Simulation summary

Compound; Theory; Cell volume per atom [Å3/atom]; measured
D8₈ Mn₅Si₃; B3LYP; 13.6; volume = 12.44 Å³/atom (diffraction)
tausonite (strontium titanate); optB86b-vdW; 12.0; volume = 11.91 Å³/atom (diffraction)